First-principles data

At the DFT (PBEsol) level, tetragonal YInAl2As4 in P4/mmm, No. 123 shows a density of states within about 0.2 eV of the Fermi level of 0.328 states/eV per atom. At the DFT (PBE) level, orthorhombic W6Ir5Pt in Pmm2, No. 25 (P = 2.5 GPa) shows a volume of 15.0 Å³/atom. At the PET-MAD-S 1.6 (machine-learned potential) level, orthorhombic Co3NiSi8 in Cmmm, No. 65 (+1.5% uniaxial strain parallel to [100]) shows a volume of 12.6 Å³/atom. At the DFT (PBEsol) level, tetragonal Ba2TiNbO6 in P4/mmm, No. 123 (P = 10 GPa) shows a lowest optical phonon at the zone centre (negative if imaginary) of 109.5 cm⁻¹. According to PET-MAD-S 1.6 (machine-learned potential), trigonal Lu2YSc3O9 in P3m1, No. 156 (biaxial ε∥ = +3%, (0001) plane) has an energy relative to the unstrained cell of 19.24 meV/atom and a mean in-plane stress, positive in tension of 8.216 GPa. At the DFT (PBEsol) level, zinc-blende CdTe in F-43m (on the lattice of HgTe) (remark: doubtful) shows a mean electronic relative permittivity of 9.656 and a long-wavelength refractive index (mean over directions) of 3.107. In experiments on unstrained CdTe (F-43m), the refractive index is 2.67 (below the gap). In experiments on unstrained CdTe (zincblende, F-43m), the electronic permittivity is 7.1 (300 K). At the PET-OMat-S (machine-learned potential) level, Ga5AlAs6 in Cm shows a lowest optical phonon at the zone centre (negative if imaginary) of 55.76 cm⁻¹. According to WC, a two-dimensional (2D) nanosheet of VTe2 (vanadium ditelluride) (in the CrTe2 lattice) has a magnetic moment of 0.30 μB/atom. At the PBE+U level, tetragonal V2SeO6 in P42/mnm, No. 136 shows a formation energy of -1.93 eV/atom. At the PET-OMat-S (machine-learned potential) level, MgB2CGe in Pmn21 shows a volume of 12.7 Å³/atom. At the EAM (force field) level, eta2-AlCu (biaxial ε∥ = +2.4%, (100) plane) shows a volume of 13.7 Å³/atom. In experiments on unstrained AlCu (C2/m), the volume is 14.03 Å³/atom (diffraction). According to TPSS, monoclinic MgSn5O6 in Pm, No. 6 (P = 5 GPa) has an electron effective mass of 0.48 m_e.